Calculated properties

| Compound | Space group | System | Theory | Remark | Result | lab value |
|---|---|---|---|---|---|---|
| AgAuS | Ima2 | P1-type order, 50% pairs of dissimilar atoms | optB88-vdW | - | harmonic mean of the directional hole effective masses 0.321 m₀ | - |
| ScMnPd4 | F-43m | - | SevenNet-0 (machine-learned potential) | - | V/N 17.3 Å³ per atom | - |
| TaNbMo2 | Pmmm | -1% biaxial strain in the (010) plane | MACE-MPA-0 (machine-learned potential) | - | V/N 16.6 Å³ per atom | - |
| Li2TlAsI6 | R-3 | - | DFT-LDA | doubtful: it includes the strain energy of another functional's geometry | formation energy -0.97 eV atom⁻¹ | - |
| MgPb5Se6 | R32 | - | DFT (PBEsol) | - | formation energy -0.52 eV atom⁻¹ | - |
| Zr4Mo4SiGe3 | Pm | - | PET-OMAD-S (machine-learned potential) | - | G_Hill 95.84 GPa; Young's modulus E in the Hill approximation 241.2 GPa; ν (Hill average) 0.259; speed of sound (longitudinal, polycrystalline) 6.014 km s⁻¹; polycrystalline transverse sound velocity 3.431 km s⁻¹; elastic-constant Debye temperature TD 442.3 K | - |
| TlSbSe2 | R-3m | - | DFT (PBEsol) | - | theoretical density 7.302 g/cm3; average nearest-neighbor distance 2.956 Å; lattice parameter along the a axis 4.150 Å; c 22.14 Å; ⟨dNN⟩ (Tl site, 6-fold coordination) 3.179 Å | - |
| RbCrSe2 | R-3m | two-up, two-down spin sequence | optPBE-vdW | - | calculated band gap 1.10 eV | - |
| ScV2 | P6/mmm | +1% biaxial strain parallel to (0001) | DFT-LDA | - | density of states within about 0.2 eV of the Fermi energy 1.125 states/eV per atom; average Fermi velocity 2.641 10⁵ m/s; elastic strain energy 2.280 meV per atom; half-trace of the in-plane stress tensor (compression negative) 2.401 GPa | - |
| Ag9Cu3Sn4 | Pm | -1.5% biaxial strain in the (010) plane | r2SCAN meta-GGA | - | density of states within about 0.4 eV of the Fermi energy 0.234 states/eV per atom; half-trace of the in-plane stress tensor (compression negative) -2.120 GPa | - |
| In5Ga3Se7S | P3m1 | - | r²SCAN+D3(BJ) | - | V/N 27.2 Å³ per atom | - |
| Hf2V2SSe7 | P3m1 | - | SOGGA | doubtful: it includes the strain energy of another functional's geometry | formation energy -0.88 eV atom⁻¹ | - |
| CsScTe2 | Ama2 | - | DFT (PBEsol) | - | frequency of the lowest Γ-point optical mode (negative values denote imaginary frequencies) 22.52 1/cm | - |
| AgCo4 | I4/m | - | DFT-LDA | doubtful: it includes the strain energy of another functional's geometry | formation energy 0.29 eV atom⁻¹ | - |
| Zr4WN5 | R-3m | - | MACE-MPA-0 (machine-learned potential) | - | frequency of the lowest Γ-point optical mode (negative values denote imaginary frequencies) 54.37 1/cm | - |
| HgCd5S4Te2 | P3m1 | - | BEEF-vdW | - | formation energy -0.49 eV atom⁻¹ | - |
| PbZnSSe | P2/m | - | r2SCAN meta-GGA | - | formation energy -0.42 eV atom⁻¹ | - |
| Pd3Co2 | Cmmm | 120° spin-spiral state | HSE06 hybrid DFT | - | density of states within about 0.4 eV of the Fermi energy 0.392 states/eV per atom; highest spin magnetic moment among all atomic sites 2.345 Bohr magnetons | - |
| LaHgGa2Al4 | P4/mmm | - | PBEsol+D3 | - | V/N 19.9 Å³ per atom | - |
| SrRu2GeAs | Fmm2 | ordered variant in Fmm2 | DFT (PBEsol) | doubtful: it relaxed to a cell whose proportions differ from the given one's by over 8% | V/N 18.7 Å³ per atom | - |
| NiGe | C2/m | +0.5% biaxial strain in the (001) plane | r2SCAN meta-GGA | - | density of states within about 0.2 eV of the Fermi energy 0.368 states/eV per atom; elastic strain energy 0.529 meV per atom; half-trace of the in-plane stress tensor (compression negative) 1.299 GPa | - |
| NaVF3 | Imma | - | DFT-LDA | - | net magnetization 0.60 μB per atom | - |
| C16H12N2O8PtS4 | P-1 | at 6 GPa | HSE06+D3(BJ) | doubtful: the cell isn't fully relaxed | frequency of the lowest Γ-point optical mode (negative values denote imaginary frequencies) 76.96 1/cm | - |
| RuRh8 | I4/mmm | +2% biaxial strain parallel to (001) | PET-OMAD-S (machine-learned potential) | - | elastic strain energy 16.86 meV per atom; half-trace of the in-plane stress tensor (compression negative) 9.828 GPa | - |
| L12-ordered Fe3Pt | - | - | r²SCAN+SOC | - | highest spin magnetic moment among all atomic sites 3.054 Bohr magnetons; maximum absolute local orbital moment 0.087 Bohr magnetons | ordered moment 2.7 μB (for Fe) |
| MgTa2S4 | Pnnm | - | r2SCAN meta-GGA | - | V/N 17.9 Å³ per atom | - |
| MnAu2Ga | Fm-3m | - | DFT (PBEsol) | - | frequency of the lowest Γ-point optical mode (negative values denote imaginary frequencies) 84.83 1/cm | - |
| CoAg2AuIn2 | P3m1 | - | PBEsol+DMFT | - | largest long-lived d-shell local moment in the paramagnetic state 1.551 Bohr magnetons; maximum short-time (τ = 0) d-shell moment 1.806 Bohr magnetons; quasiparticle mass renormalisation 5.075 | - |
| C12H24MnN6O2S4 | P2_1/c | pressure: 4 GPa | r²SCAN+D3(BJ) | - | theoretical density 1.819 g/cm3; average nearest-neighbor distance 1.167 Å; shortest S–neighbor distance in the first coordination shell 1.602 Å; longest S bond length in the first coordination shell 1.628 Å; relative change in volume ΔV/V0 -15.73 % | - |
| CaInSeS | R3m | - | HSE06 hybrid DFT | doubtful: it includes the strain energy of another functional's geometry | formation energy -1.19 eV atom⁻¹ | - |
| PbHg2ZnTe4 | R3m | - | GW (G0W0 from r²SCAN) | - | calculated band gap 0.73 eV | - |
| SrAu2SiS4 | I222 | - | DFT (PBEsol) | - | calculated smallest direct gap 1.336 eV | - |